Calculated properties

S5 Se1 Zn6 in P-4m2, +3% [110] uniaxial strain | DFT (PBEsol) | volume 19.9 Å³ per atom
Ag1 Ni1 Pt2 in P4/mmm | DFT (PBE) | volume 15.0 Å³ per atom
lanthanum aluminium oxide (LaAlO3) in Imma | LDA (VWN) | calculated smallest direct gap 3.791 eV; vs observed: LaAlO3 (perovskite, R-3c): band gap = 5.6 eV
hexagonal-diamond germanium in P63/mmc | HSE06 hybrid DFT | calculated smallest direct gap 0.397 eV
Ce1 Co2 K1 O6 in P4/mmm | MACE-MPA-0 (machine-learned potential) (remark: without LO-TO splitting) | highest zone-center phonon 544 cm⁻¹
Al1 Ga3 P4 in P3m1 | MACE-MPA-0 (machine-learned potential) | volume 21.0 Å³ per atom
chalcopyrite lithium indium ditelluride, under biaxial strain of +4.5% in the (001) plane | SevenNet-l3i5 (machine-learned potential) | energy relative to the unstrained cell 11.10 meV/atom | mean in-plane stress, positive in tension 1.117 GPa
cubic BaZrO3 in Pm-3m, +0.75% shear strain between [001] and [110] | DFT (PBE) (remark: doubtful) | hole mass (harmonic mean over directions) 1.230 m_e
Br6 P1 Tl3 in Fm-3m | vdW-DF-cx | volume 33.2 Å³ per atom
Co1 Cu1 in R-3m | PW91 | magnetic moment 0.77 μB per atom
Al6 N5 P1 in Cm | DFT (PBE) | volume 12.1 Å³ per atom
Al1 Cu2 In1 O4 in P-3m1 | SevenNet-l3i5 (machine-learned potential) | volume 12.1 Å³ per atom
Ge1 Hg1 S1 Te1 in P4/mmm | r2SCAN meta-GGA | formation energy 0.02 eV per atom
Ge3Si3N8 in R-3m, +1.5% biaxial strain in the (0001) plane | PBE+D2 | calculated band gap 1.63 eV
Mg2ZrTiO6 in Fm-3m | AM05 | calculated smallest direct gap 1.225 eV
La3YO6 in P3m1, +0.5% biaxial strain in the (0001) plane | HSEsol | calculated smallest direct gap 5.435 eV
Ga2 In1 O6 Sc1 in P-3m1 | revTPSS | calculated smallest direct gap 2.441 eV
Sc1 Si3 in Pm-3m, using the ScGa3 cell parameters | DFT (PBE) | mean distance to the nearest neighbour 2.918 Å | mean distance from the Si site to its 12 nearest neighbours 2.918 Å
Hf1 N2 V1 in P4/mmm | r2SCAN meta-GGA (remark: not the ground state) | density of states within about 0.2 eV of the Fermi level 0.348 states/eV per atom | mean Fermi velocity 4.637 10⁵ m/s | spin polarisation near the Fermi level 45.82 % | largest spin moment on one atom 1.886 μB
NaScTe2 in I4/mcm, at 1 GPa | DFT (PBE) | electron effective mass 0.62 electron masses
Fe6 Pd5 Pt1 in P4/mmm | MACE-MPA-0 (machine-learned potential) | formation energy -0.08 eV per atom
cobalt monogermanide (CoGe) in F-43m | SevenNet-0 (machine-learned potential) | volume 18.8 Å³ per atom
rock-salt sodium fluoride | r2SCAN+D3(BJ)-ATM (remark: without LO-TO splitting) | highest zone-center phonon 270 cm⁻¹; vs observed: highest zone-centre phonon = 250.5 cm⁻¹
stannic selenide (SnSe2) in P42/mnm | DFT (PBE) | lowest optical phonon at the zone centre (negative if imaginary) -72.52 cm⁻¹
Hf1 Si4 Ti3 in Pm, under biaxial strain of -1% in the (001) plane | DFT (PBEsol) | volume 15.0 Å³ per atom
Al1 Ga2 In3 P6 in Cm, under biaxial strain of +2.25% in the (001) plane | DFT-LDA | longest distance from Al to its first shell of neighbours 2.437 Å | strain normal to the (001) plane -2.187 %
Ba1 Co1 O1 Se1 in Cmcm | DFT (PBE) | lattice constant a 4.128 Å | lattice constant b 12.98 Å | lattice constant c 6.215 Å | density 5.809 g/cm³ | mean distance to the nearest neighbour 2.307 Å
Al1 Cs1 Hf2 O1 S5 in Amm2 | SevenNet-l3i5 (machine-learned potential) | lowest optical phonon at the zone centre (negative if imaginary) 12.45 cm⁻¹
Cs4 In1 P4 V1 in I222, sheared by +2.25% between the [010] and [100] axes | MACE-MPA-0 (machine-learned potential) | energy relative to the unstrained cell 0.775 meV/atom | shear stress 0.315 GPa
Cr1 Mo1 S4 in P-6m2, under biaxial strain of -1.2% in the (0001) plane | DFT-LDA | lowest optical phonon at the zone centre (negative if imaginary) 44.74 cm⁻¹
I2 S1 Sb2 Se1 in P21/m, ε = -2.4% along [001], all other strain components zero | PBE+D3(BJ) | energy relative to the unstrained cell 1.937 meV/atom | uniaxial stress, positive in tension -0.877 GPa
S5 Se3 W4 in P3m1, under biaxial strain of -2% in the (0001) plane | PBE+D3(BJ) | strain normal to the (0001) plane 0.701 %